Simulation summary

1. LaScO2Se (space group Cmcm), +2.4% uniaxial strain along [100]: HSE06 average volume per atom 18.3 Å3/atom
2. SnPb$_{2}$SSe$_{2}$ (space group Imm2): PBEsol average volume per atom 26.8 Å3/atom
3. C$_{6}$H$_{11}$NO$_{5}$ (space group P1), P = 1 GPa: r²SCAN+D3(BJ) average volume per atom 7.6 Å3/atom; vs experimental value: C6H11NO5 (P1) at ambient pressure: volume = 8.15 Å³/atom (150 K, diffraction)
4. KCrTeO6 (space group P312), at 5 GPa: HSE06 average volume per atom 13.5 Å3/atom
5. WMoZrO$_{8}$ (space group Cm), P = 3 GPa: LDA average volume per atom 12.7 Å3/atom
6. zirconium monosulfide (space group P6$_{3}$mc): PET-OMat-S (machine-learned potential) average volume per atom 21.7 Å3/atom; vs experimental value: ZrS (P4/nmm): volume = 19.88 Å³/atom (diffraction)
7. ordered PbS$_{0.25}$Se$_{0.25}$Te$_{0.5}$ (space group P2/m): r2SCAN average volume per atom 31.3 Å3/atom
8. Mg2SnGe2O8 (space group C2/m): HSE06 average volume per atom 10.9 Å3/atom
9. copper (space group Im$\bar{3}$m): HSE03 average volume per atom 12.0 Å3/atom; vs experimental value: Cu (Fm-3m): volume = 11.60 Å³/atom (diffraction)
10. CuNiCo (space group P3m1), P = 4 GPa: rMS-RPBEl average volume per atom 10.8 Å3/atom
11. AgCu3Al6 (space group P3m1): SevenNet-0 (machine-learned potential) average volume per atom 15.8 Å3/atom
12. Rh$_{2}$V$_{5}$Ta (space group P$\bar{4}$m2), -1% (001) biaxial strain: PET-OMAD-S (machine-learned potential) average volume per atom 13.6 Å3/atom
13. Al$_{3}$Pd$_{2}$Hf$_{3}$ (space group P$\bar{6}$2m): r²SCAN-L average volume per atom 18.2 Å3/atom
14. FePd2 (space group Pnma): PBEsol average volume per atom 13.8 Å3/atom
15. BiIn$_{2}$IrO$_{8}$ (space group Cmmm): PBEsol average volume per atom 12.8 Å3/atom
16. γ′-tetracobalt nitride, P = 12 GPa: WC average volume per atom 9.6 Å3/atom
17. MoLi$_{2}$Na$_{2}$O$_{4}$ (space group C2/m): PBEsol average volume per atom 11.4 Å3/atom
18. C$_{8}$H$_{9}$NOS (space group P$\bar{1}$): HSE06+D3 average volume per atom 10.0 Å3/atom; vs experimental value: volume = 10.35 Å³/atom (223 K, diffraction)
19. La3Ag3Bi4 (space group I-43d): MACE-MPA-0 (machine-learned potential) average volume per atom 28.3 Å3/atom
20. SiNH$_{6}$F (space group R3m): r²SCAN+D3(BJ) average volume per atom 9.7 Å3/atom
21. Sn3SiO8 (space group I-42m): PBEsol average volume per atom 10.6 Å3/atom
22. C12H12Cl12 (space group P-1): r²SCAN+rVV10 average volume per atom 13.7 Å3/atom
23. C$_{8}$H$_{4}$N$_{2}$S$_{2}$ (space group P2$_{1}$/c), P = 4.5 GPa: r²SCAN+D3(BJ) average volume per atom 9.6 Å3/atom; vs experimental value: C8H4N2S2 (P21/c) at ambient pressure: volume = 11.69 Å³/atom (153 K, diffraction)
24. GaMo$_{2}$C MAX phase (space group P6$_{3}$/mmc), ε_[11$\bar{2}$0] = -0.75%, uniaxial: PBEsol average volume per atom 13.0 Å3/atom